Calculated properties

Crystal, Symmetry, Case, Theory, Remark, Result, experiment
K3NpO4(O2), "P21/c, #14", -, DFT (r2SCAN), -, modulus of rigidity 18 GPa; Young's modulus (Y) 47 GPa, -
BaMgGe, "P4/nmm, #129", -, DFT (r2SCAN), -, net magnetization 0.00 μ_B/atom, -
FeGe2, I4/mcm, -, DFT (r2SCAN), -, elongation of the equilibrium morphology 1; flatness of the equilibrium crystal shape 1.159; average surface energy of the equilibrium crystal shape 1.08 J/m^2; formation energy of a 5-nanometer particle 0.223 eV per atom, -
AgAlSeS, "Cc, #9", -, r2SCAN+rVV10, -, calculated minimum vertical gap between the valence and conduction bands 2.11 eV, -
ludwigite-type Ni2CrO2(BO3), -, (101) face, r2SCAN+U, may be polar, surface energy 1.55 J/m^2, -
Cu2Ge3O8, C2/m, -, r2SCAN+U, -, bulk modulus B_0 166 GPa, -
TeOF2, "P21, #4", -, G0W0 from r2SCAN (with r2SCAN's spin-orbit coupling added), -, calculated lowest direct G₀W₀ quasiparticle gap including SOC 6.76 eV; calculated offset of the smallest direct gap above the band gap in G0W0 with SOC 0.03 eV, -
Sr2NdRuO6, C2/m, -, hybrid DFT (HSE06), 4f levels left out, calculated minimum vertical gap between the valence and conduction bands 2.58 eV, -
WO3, "R3c, #161", -, r2SCAN+rVV10, -, V/N 12.9 Å³ per atom, WO3 (P21/c): volume 13.24 Å³/atom (diffraction)
TcAl15C8, "P3m1, #156", -, DFT (r2SCAN), -, formation energy per atom 0.05 eV per atom, -
(230) ordered Mg0.25Zn0.75O surface, "Pmn21, #31", slab: large, the study of adsorption in HSE06 (starting from r2SCAN's structures), -, HSE06 adsorption energy of CO -0.33 eV, -
Zn12Mo11TeO48, "C2, #5", -, r2SCANh, -, net magnetization 0.00 μ_B/atom, -
La3Nd2Sn4, "P21/c, #14", -, r2SCAN+rVV10, -, formation energy per atom -0.94 eV per atom, -
(130) Y3Cu2Ga9 surface, "Immm, #71", -, DFT (r2SCAN), -, surface energy 1.00 J/m^2, -
LaPd2In2, P21/m, (100) surface, DFT (r2SCAN), -, surface energy 1.12 J/m^2, -
cristobalite SiO2, "P41212, #92", -, DFT (r2SCAN), -, formation energy per atom -3.02 eV per atom, "formation enthalpy -909.5 kJ/mol (α-cristobalite, 298 K)"
Ag2GeTe2S, "Cmc21, #36", H_i defect, the study of a defect in DD-RSH-CAM (with r2SCAN+rVV10's lattice and size correction), -, DD-RSH-CAM donor ionization energy 0.63 eV; E_A − E_VBM of the defect (DD-RSH-CAM) 0.27 eV; deepest defect level from the nearest band edge (DD-RSH-CAM) 0.27 eV; DD-RSH-CAM defect formation energy of the +1 hydrogen interstitial at the valence band edge (relative to gaseous H2) 1.13 eV, -
Ag3ZnF6, P21/c, -, hybrid DFT (HSE06), -, calculated minimum vertical gap between the valence and conduction bands 1.63 eV, -
TbNi4As2, "P42/mnm, #136", -, DFT (r2SCAN), 4f moments left out, net magnetization 0.00 μ_B/atom, -
CoMnO4, "Pmc21, #26", "scheme: MBD-FI, parts: layers", HSE06+TS (on r2SCAN+U+rVV10's structures), -, HSE06 exfoliation energy E_exf with TS dispersion correction 41.0 meV/Å^2, -
CuIr2O6, "P321, #150", -, DFT (r2SCAN), -, net magnetization 0.26 μ_B/atom, -
(010) α-Na2UO4 surface, -, -, DFT (r2SCAN), -, E_ads(H) on an anion -0.29 eV, -
(11-3) Na2Mg2O3 surface, "P21/c, #14", -, DFT (r2SCAN), -, surface energy 0.96 J/m^2, -
(105) Sr2Cu2CoO2S2 surface, "I4/mmm, #139", -, "band alignment (HSE06, as a correction to r2SCAN+rVV10)", about 0.5 eV more on a face of like energy, "conduction-band discontinuity with respect to InP (HSE06 hybrid functional, lowest-energy surface) 2.32 eV", -